Task: estimate the MACE-MPA-0+D3(BJ) (machine-learned potential) result for Mg2GeSiN4 in No. 82 (remark: without LO-TO splitting).
Answer: highest optical phonon frequency at Γ 803 1/cm

Task: estimate the LDA result for CdI2-type HfS2 (under biaxial strain of +1.5% in the (0001) plane).
Answer: strain energy 5.186 meV atom⁻¹ and ⟨σ∥⟩ (tension positive) 2.629 GPa

Task: estimate the r2SCAN result for LaCoC2 in No. 38.
Answer: average volume per atom 13.6 Å^3/atom

Q: What does AM05 give for BaSr3Pd in No. 221?
A: The lowest zone-center optical phonon frequency (negative if imaginary) is 34.73 1/cm.

Q: What does sX-LDA give for Si3GeTe4I4 in No. 1 (-2.25% (010) biaxial strain, out-of-plane dimension fixed)?
A: The computed lowest direct band-gap energy E_dir is 0.960 eV.

In experiments on Ge (Fd-3m), the volume is 22.64 Å³/atom (298 K, diffraction).
Task: estimate the Tersoff (force field) result for hexagonal-diamond Ge.
Answer: average volume per atom 22.6 Å^3/atom

Q: What does PBEsol give for Al4Se5S in No. 1?
A: The low-frequency dielectric constant is 10.1.

Q: What does PBEsol give for Y2NiZn in No. 123?
A: The average volume per atom is 20.1 Å^3/atom.

Task: estimate the mBJ result for In2TeS4 in I4/m.
Answer: effective mass of electrons 0.40 m_e

Q: What does Stillinger-Weber (force field) give for Cd3Zn2SeTe4 in No. 160 (remark: without LO-TO splitting)?
A: The highest optical phonon frequency at Γ is 267 1/cm.

Q: What does HSE06 give for arsenopyrite-type IrN2 (under biaxial strain of -2.4% in the (010) plane)?
A: The lattice constant a is 4.687 Å, the lattice parameter b is 4.907 Å, the lattice constant c is 4.726 Å, the theoretical density is 14.15 g/cm3, the avg. NN distance rNN is 1.601 Å and the minimum first-shell coordination distance d_min of N is 1.403 Å.

Experiment gives unstrained KBiO2 (C2/c) a volume of 18.92 Å³/atom (diffraction).
Task: estimate the r2SCAN result for KBiO2 in No. 15 (under biaxial strain of +2% in the (010) plane).
Answer: average volume per atom 19.5 Å^3/atom